Computed values

| Formula | Space group | Case | Functional | Result | measured |
|---|---|---|---|---|---|
| As2 Cd1 | I4<sub>1</sub>22 | As-site S, 1 in every 16 substituted | r2SCAN | cell parameter a 8.002 Å; c-axis lattice parameter 4.795 Å; average bond length at the dopant site (4 nearest neighbors) 2.598 Å; relative change in volume per atom 0.598 % | - |
| zinc-blende SiGe | F-43m | P substituting for Ge, 1 in 16 | r2SCAN | cell parameter a 5.537 Å; average bond length at the dopant site (4 nearest neighbors) 2.349 Å; relative change in volume per atom -1.125 % | - |
| Al1 Ga3 N4 | P1 | - | r2SCAN | cell parameter a 3.167 Å; b-axis lattice constant 5.483 Å; c-axis lattice parameter 6.042 Å; density 5.429 g/cc; mean NN distance 1.919 Å; mean bond length at the Al site for 4-fold coordination 1.900 Å | - |
| BiAsO4 | P21/c | - | r2SCAN | cell parameter a 6.761 Å; b-axis lattice constant 7.205 Å; c-axis lattice parameter 8.313 Å | b = 7.159 Å (on the paper's own axes) |
| Lu1 Nb1 O8 Si2 | I-4m2 | Si-site Ga (site 2 of 2), 1 in every 6 substituted | PBEsol | cell parameter a 6.596 Å; c-axis lattice parameter 6.032 Å; average bond length at the dopant site (4 nearest neighbors) 1.808 Å; relative change in volume per atom 1.887 % | - |
| GaAlN2 | P3m1 | under +2% of biaxial strain in the (0001) plane | PBE | cell parameter a 3.237 Å; c-axis lattice parameter 10.17 Å | - |
| 2H-CuInO<sub>2</sub> | - | In-site Cd, 1 in every 8 substituted | PBE | cell parameter a 3.354 Å; c-axis lattice parameter 11.67 Å; average bond length at the dopant site (6 nearest neighbors) 2.314 Å; relative change in volume per atom 0.787 % | - |
| Al1 As3 Ga3 Sb1 | P3m1 | - | PBE | cell parameter a 4.141 Å; c-axis lattice parameter 13.66 Å; density 4.769 g/cc; mean NN distance 2.522 Å; smallest interatomic separation 2.497 Å | - |